At the hybrid DFT (HSE06) level, rhombohedral Pb₃CdSe₄ (lead cadmium selenide) [#166] shows a computed energy gap of 0.9 eV.

At the hybrid DFT (HSE06) level, cubic AgF (argentous fluoride) [#216] shows a computed energy gap of 1.9 eV. When AgF (phase not stated) is measured, the band gap is 2.8 eV (single crystal, indirect).

According to G₀W₀@HSE06, monoclinic Mg₂VO₃ (magnesium vanadium oxide) [#12] (start: HSE06) has a HSE06+G0W0 band gap of 4.17 eV, a G0W0/HSE06 lowest spin-allowed direct bandgap of 4.20 eV, a splitting between majority- and minority-spin conduction band edges in HSE06-based G0W0 of 0.00 eV and a VBM spin splitting (G0W0, HSE06 starting point) of 0.00 eV.

According to r2SCANh, Pb5Zr2Ti3O15 [Pmm2] has a V/N of 14 Å3/atom.

At the DFT (r2SCAN) level, rhombohedral TbNi₁₂B₆ (terbium nickel boride) [#166] (remark: 4f moments left out) shows a magnetization M of 0.0 μB/atom.

According to DFT (r2SCAN), Sr2Ta2O7 [P21/c] has a V/N of 14 Å3/atom. Measurements on Sr2Ta2O7 (Cmc21) find a volume of 13.84 Å³/atom (diffraction).

According to DFT (r2SCAN), tetragonal Mn-Fe-Al compound Mn₃FeAl₄ [#123] has a ΔEf of -0.3 eV/atom.

At the diffusion Monte Carlo on cohesion (with LDA's fixed nodes) level, orthorhombic MgAl₂SiN₄ [#31] shows a diffusion Monte Carlo cohesive energy of 5.59 eV/atom.

At the DFT (r2SCAN) level, cubic Co-Al compound Co₂₅Al₄ (110) [#217] shows a surface energy σ of 2.2 J/m^2.

At the r2SCAN+U level, triclinic LiCr₂Mo₃O₁₂ (lithium chromium molybdenum oxide) [#2] shows a maximum atomic magnetic moment μ_max of 2.42 μB, a spontaneous magnetization of 0.00 T and a magnetic energy difference ΔE = E_other − EFM (lowest-energy other order) of -25 meV per magnetic atom.

According to DFT (r2SCAN), a (02-21) slab of rhombohedral LiFe₆Ge₄ (lithium iron germanide) [#166] has an E_vac − EF of 4.5 eV.

At the DFT (r2SCAN) level, monoclinic Na₃YBr₆ (sodium yttrium bromide) [#14] shows a ΔEf of -1.9 eV/atom.